First-principles data

| compound | symmetry | case | theory | remark | V/N [Å^3/atom] | expt. |
|---|---|---|---|---|---|---|
| ZrOSe | #216 | - | SCAN | - | 17.6 | - |
| CoSnO3 | R-3 | - | CHGNet 0.3.0 (machine-learned potential) | - | 11.7 | - |
| cubic Laves phase YPt<sub>2</sub> | - | - | r2SCAN | - | 18.7 | volume = 18.34 Å³/atom (diffraction) |
| Sn<sub>2</sub>CO<sub>6</sub> | #21 | - | MACE-MPA-0+D3(BJ) (machine-learned potential) | doubtful: it relaxed to a cell whose proportions differ from the given one's by over 8% | 16.5 | - |
| HfTi<sub>3</sub>N<sub>2</sub> | #31 | - | PET-OMAD-S (machine-learned potential) | - | 12.8 | - |
| InAl<sub>2</sub>As<sub>3</sub> | #156 | - | PET-MAD-S 1.6 (machine-learned potential) | - | 24.7 | - |
| Ag<sub>5</sub>Pb<sub>2</sub>O<sub>6</sub> | #162 | -2.4% axial strain in the [0001] direction | PET-OMat-S (machine-learned potential) | - | 15.8 | unstrained Ag5Pb2O6 (P-31m): volume = 15.13 Å³/atom (diffraction) |
| caesium hexachloromolybdate(IV) | #225 | - | MACE-MPA-0 (machine-learned potential) | - | 34.8 | volume = 29.58 Å³/atom (293 K, diffraction) |